DFT results

When Ca3Mg3Pd2Pt (P-62m) is calculated with DFT-r2SCAN, the resistivity at 300 K of a square wire 8 nm wide in r2SCAN is 23.4 μΩ cm.

We ran DFT-HSE06 on K4BeAs2 (R-3m) and found that its theoretical band gap is 1.6 eV.

When SrPb2F6 (P-3m1) is calculated with DFT-r2SCAN, the highest vibration at Γ, without the longitudinal shift is 323 cm⁻¹, the strongest Raman line between 120 and 400 cm⁻¹ is 267 cm⁻¹, the scattering efficiency of the strongest Raman line between 120 and 400 cm⁻¹ is 19.8 10⁻⁹ per cm and steradian, the scattering efficiency of all the Raman lines between 120 and 400 cm⁻¹, longitudinal ones aside is 52.4 10⁻⁹ per cm and steradian and the share of the strongest Raman line between 120 and 400 cm⁻¹ in the spectrum's area is 36 %.

When KBr3 (potassium tribromide) (Pnnm) is calculated with G0W0 with spin-orbit coupling, the theoretical band gap is 4.6 eV.

We ran r²SCAN+rVV10 on RbKGe2Cl6 (P21/c) and found that its net moment is 0.0 μB per atom.

We ran r²SCAN+rVV10 on SrGa2H2 (P-3m1) and found that its theoretical band gap is 0.0 eV.

We ran DFT-r2SCAN on Sr3InAs3 (Pnma) and found that its net moment is 0.0 μB per atom.

When HgIn2Se4 (I-4) is measured, the band gap is 1.45 eV. When HgIn2Se4 (I-4) is calculated with G0W0 with spin-orbit coupling, the theoretical band gap is 1.6 eV.